Simulation summary

With PBE+D3(BJ), we obtain for AuAsH4 in Cmmm (under 4.5 GPa pressure) a lattice constant a of 6.275 Å, a lattice constant b of 6.273 Å, a lattice constant c of 2.890 Å, a density of 8.054 g/cm³, a mean distance to the nearest neighbour of 1.840 Å and a mean distance from the As site to its 6 nearest neighbours of 1.885 Å.

With PET-OMat-S (machine-learned potential), we obtain for Hf2VTiO8 in P-4m2 a volume of 10.6 Å³/atom.

Calculations on ordered CoGe0.25Si0.75 in Pmc2_1 with DFT (PBEsol) yield a calculated band gap of 0.00 eV.

Calculations on SnZnO2 in P4mm with WC yield a calculated band gap of 1.45 eV.

With RPBE, we obtain for HfZrSi4N6 in P3m1 a density of states within about 0.4 eV of the Fermi level of 0.096 states/eV per atom.

With LAK, we obtain for TaW2N3 in Amm2 (remark: doubtful: it includes the strain energy of another functional's geometry) an energy of formation of -0.45 eV/atom.

With PET-OMAD-S (machine-learned potential), we obtain for Ti2CN in R-3m (+3% biaxial strain in the (0001) plane) an energy relative to the unstrained cell of 26.12 meV/atom and a mean in-plane stress, positive in tension of 13.98 GPa.

In the lab, CuSe2O5 (C2/c) shows a = 12.3 Å (monoclinic, single crystal, 6 K, single-crystal neutron diffraction, on the paper's own axes). Calculations on CuSe2O5 in C2/c with r2SCAN+D3(BJ) (remark: not the ground state) yield a lattice constant a of 12.26 Å, a lattice constant b of 4.907 Å, a lattice constant c of 7.794 Å, a density of 4.621 g/cm³, a mean distance to the nearest neighbour of 1.732 Å and a β of the conventional cell of 112.5 °.